DFT results

| crystal | space group | system | method | remark | highest phonon wavenumber at q = 0 (without LO–TO splitting) [cm^-1] | observed |
|---|---|---|---|---|---|---|
| Na2TlNbO4 | I-42m | -3% (001) biaxial strain | GAM | without LO-TO splitting | 772 | - |
| MoPt2 | Immm | +0.8% (100) biaxial strain | PBEsol | without LO-TO splitting | 180 | - |
| anatase-type TaNO | - | -4.5% (001) biaxial strain | PBEsol | without LO-TO splitting | 814 | unstrained TaNO (P21/c): highest zone-centre phonon = 835 cm⁻¹ (powder, Raman at ambient conditions) |
| GaAl3As4 | P-43m | +1.5% (001) biaxial strain | PBEsol | without LO-TO splitting | 368 | - |
| CsIrS2 | R-3m | - | PBEsol | without LO-TO splitting | 337 | - |
| LuBrI2 | P21/m | +1.5% equibiaxial strain in (010), other strain components zero | HSE06+D3(BJ) | without LO-TO splitting | 166 | - |
| RbFeF6 | R-3m | lattice fixed to that of RbRuF6 | PBEsol | without LO-TO splitting | 664 | - |
| CuPd2In | Fm-3m | lattice fixed to that of HfPd2In | PBEsol | without LO-TO splitting | 136 | - |
| Mg5CdZn4Sn2 | I4/mmm | +1.6% (001) biaxial strain | PET-OMat-S (machine-learned potential) | without LO-TO splitting | 222 | - |
| LaYS3 | Cmcm | - | r²SCAN | without LO-TO splitting | 341 | - |
| Sn3Se2I2 | C2/m | - | rVV10 | without LO-TO splitting | 143 | - |
| Sc3SeTe2 | Immm | - | PBEsol | without LO-TO splitting | 277 | - |
| TiTa4 | R-3m | - | PBEsol | without LO-TO splitting | 192 | - |
| Hf2IrCo3 | R-3m | - | r²SCAN | doubtful: the cells may be in different spin or electronic states, so their differences needn't come from the stated change; without LO-TO splitting | 331 | - |
| MgZn2Te3 | P3m1 | - | PBEsol | without LO-TO splitting | 276 | - |
| InGaPAs | R3m | -3% (0001) biaxial strain | PBEsol | without LO-TO splitting | 363 | - |